Ca4PoTe3 [Pm-3m] by HSE06 (remark: doubtful: it includes the strain energy of another functional's geometry) → mixing enthalpy with respect to Fm-3m CaPo and Fm-3m CaTe 4.188 meV/atom
NbPd2P2 [P-3m1] by HISS → mean density of states in a window of roughly ±0.2 eV centred on EF 0.370 states/eV per atom
PtCu2Al2 [P3m1] by HSE06 → calculated electronic band gap 0.0 eV
SrCaZrPbO6 [R3], -1.6% uniaxial strain along [1-100] by PBEsol → calculated electronic band gap 2.5 eV
rhombohedral BiAlO3 by PBEsol → bulk modulus B0 141 GPa
Mg3Be2CdTe6 [Cm] by HISS+SOC → calculated electronic band gap 3.0 eV
ordered Ga0.2In0.8As [Imm2] by PBEsol → ΔEf -0.2 eV atom⁻¹
Nb2O5 [C2/m] by PBEsol (remark: doubtful: a label or description may not fit the structure that was computed) → isotropic shear modulus μ (Hill approximation) 23.19 GPa, VRH Young's modulus 61.84 GPa [experimental value: Nb2O5 (P2/m): shear modulus 58.5 GPa (polycrystal, 295 K, sonic resonance); Nb2O5 (phase not stated): Young's modulus 180 GPa (298 K)]
RbScZnBr4Cl2 [C2] by r²SCAN (remark: doubtful) → directional harmonic mean hole mass ⟨1/mh*⟩⁻¹ 3.359 m_0
Au3Cu [I4/mmm], -1.2% biaxial strain in the (100) plane by PBEsol → cell volume per atom 16 A^3/atom [experimental value: unstrained Au3Cu (Pm-3m): volume 15.76 Å³/atom (diffraction)]
Mg2YPt2 [I4/mmm] by MACE-MPA-0 (machine-learned potential) → ΔEf -0.9 eV atom⁻¹
CsRbSb2F8 [C2] by r²SCAN (remark: doubtful) → directional harmonic mean hole mass ⟨1/mh*⟩⁻¹ 4.252 m_0
zircon-type scandium vanadate [I4_1/amd] by PBEsol → static relative permittivity 18
CaMnF6 [R-3], -4.5% uniaxial strain along [0001] by TM → maximum local spin moment 2.668 μ_B
Y3RhZn2 [P4/mmm] by BEEF-vdW → mean density of states in a window of roughly ±0.2 eV centred on EF 0.756 states/eV per atom
BaYCuS3 [Cmcm], +3.38% shear strain between [001] and [010] by HISS → calculated min. direct gap 2.808 eV, ΔE vs. the undeformed cell 0.943 meV/atom, τ_shear 0.408 GPa